Compound & Space group & Method & Shear modulus [GPa] & Young's modulus [GPa] & Poisson ratio & Density [g/cm³] & Hydrostatic bulk modulus [GPa] & Universal anisotropy index & experiment \\
\hline
MnNbS5 & P21/m & r2SCAN+rVV10 & 25.1 & 60.6 & 0.21 & 3.81 & 29.6 & 2.4 & - \\
LaAgGaAl2 & Imm2 & r²SCAN & 51.2 & 127 & 0.24 & 5.93 & 80.8 & 0.19 & - \\
AgCrSe2 & R-3m & r²SCAN & 19.9 & 55.0 & 0.38 & 6.63 & 75.7 & 2.9 & AgCrSe2 (R3m): bulk modulus = 57.8 GPa (roughly, at room temperature, from ultrasonic speeds of sound) \\
La8Ir3Pt2 & P-1 & r²SCAN & 10.1 & 27.7 & 0.37 & 8.65 & 20.7 & 8.9 & - \\
MnCu7 & Fm-3m & r²SCAN & 56.7 & 151 & 0.33 & 8.72 & 149 & 1.6 & - \\
Sr2Ca6Ru & Fm-3m & r²SCAN & 7.4 & 19.2 & 0.30 & 2.29 & 16.0 & 1.2 & - \\
CrSi4P4 & P1 & r²SCAN & 75.0 & 180 & 0.20 & 3.11 & 99.9 & 0.55 & - \\
YHfCu2Sn2 & P-3m1 & r²SCAN & 56.3 & 141 & 0.25 & 8.68 & 91.5 & 0.66 & - \\
K3InP2 & Ibam & r2SCAN+rVV10 & 11.4 & 28.9 & 0.27 & 2.64 & 20.3 & 0.47 & density = 2.58 g/cm³ (orthorhombic, X-ray density) \\
Zn2SiO4 & R-3 & r²SCAN & 35.8 & 98.7 & 0.38 & 4.26 & 137 & 0.63 & density = 3.9 g/cm³ (willemite) \\
LaAg2CuF8 & P-1 & r²SCAN & 20.1 & 54.9 & 0.37 & 5.44 & 68.1 & 0.61 & - \\
SrZnAsF & P4/nmm & r²SCAN & 34.4 & 86.7 & 0.26 & 5.35 & 59.5 & 0.46 & - \\
Pd3ZnAl2 & P4/mmm & r²SCAN & 49.0 & 134 & 0.37 & 8.60 & 165 & 3.2 & - \\
ZnS & P3m1 & r²SCAN & 35.7 & 92.9 & 0.30 & 4.13 & 78.5 & 0.43 & ZnS (F-43m): Young's modulus = 73.8 GPa (multispectral grade, hot isostatically pressed); ZnS (hexagonal, P63mc): density = 4.087 g/cm³ (298 K); ZnS (phase not stated): Poisson's ratio = 0.29; ZnS (sphalerite, F-43m): shear modulus = 32.3 GPa (isotropic polycrystalline average), bulk modulus = 77.1 GPa (298 K, adiabatic, from single-crystal constants) \\
Ta5Si & Cmmm & r²SCAN & 63.5 & 173 & 0.36 & 15 & 205 & 2.8 & Ta5Si (hexagonal): density = 12.86 g/cm³ (theoretical density) \\
MgCoB4 & Pbam & r²SCAN & 164 & 391 & 0.19 & 4.17 & 208 & 0.24 & - \\
ordered ScSb0.75As0.25 & Cmmm & r²SCAN & 44.6 & 112 & 0.25 & 5.32 & 74.7 & 0.73 & - \\
NaSnS2 & R-3m & r²SCAN & 26.2 & 66.1 & 0.26 & 3.89 & 46.3 & 0.49 & - \\
Ba2Pt6ZnGe & C2/m & r²SCAN & 35.1 & 94.1 & 0.34 & 12 & 97.3 & 0.37 & - \\
SrPdBi & Pnma & r2SCAN+rVV10 & 29.2 & 75.8 & 0.30 & 8.59 & 61.4 & 0.18 & - \\
Ag2PTeSe4 & P1 & r2SCAN+rVV10 & 11.7 & 31.2 & 0.33 & 5.77 & 28.2 & 2.0 & - \\
hcp Sc & P63/mmc & r²SCAN & 37.2 & 91.6 & 0.23 & 2.99 & 57.1 & 0.16 & shear modulus = 29.1 GPa (CRC handbook value), Young's modulus = 75.5 GPa (hcp), Poisson's ratio = 0.279 (hcp, α, 298 K), density = 2.989 g/cm³ (α, 273 K), bulk modulus = 54.6 GPa (298 K) \\
C14H18N4O4S2 & P-1 & r2SCAN+rVV10 & 5.3 & 14.0 & 0.32 & 1.46 & 12.6 & 3.0 & - \\
Ni2InSeS2 & Cc & r²SCAN & 23.7 & 63.4 & 0.33 & 5.13 & 62.6 & 1.7 & - \\
FeNi12Ga3 & P4/mmm & r²SCAN & 97.5 & 253 & 0.29 & 9.13 & 205 & 0.96 & - \\
Ca4PtO6 & R-3c & r²SCAN & 56.0 & 145 & 0.30 & 5.34 & 118 & 0.89 & - \\
Ti4Ru3Pd & Pmmm & r²SCAN & 76.8 & 205 & 0.34 & 8.49 & 210 & 0.32 & - \\
MgRh2In & P4/mmm & r²SCAN & 79.5 & 204 & 0.28 & 9.18 & 154 & 0.25 & - \\
RuCuZn4 & C2/m & r²SCAN & 52.3 & 140 & 0.34 & 8.93 & 145 & 2.8 & - \\
Bi2Te3 & C2/m & r2SCAN+rVV10 & 13.3 & 33.8 & 0.27 & 7.51 & 23.1 & 4.0 & Bi2Te3 (R-3m): shear modulus = 18 GPa (polycrystal, 300 K, resonant ultrasound), Young's modulus = 32.4 GPa (single crystal, bulk, nanoindentation), density = 7.73 g/cm³ (298 K); Bi2Te3 (alpha, rhombohedral tetradymite, R-3m): bulk modulus = 32.5 GPa \\
Li4PbPdO6 & C2 & r²SCAN & 43.6 & 113 & 0.29 & 6.03 & 87.9 & 2.1 & - \\
ZrVFe & Imma & r²SCAN & 64.6 & 165 & 0.27 & 6.94 & 121 & 0.22 & - \\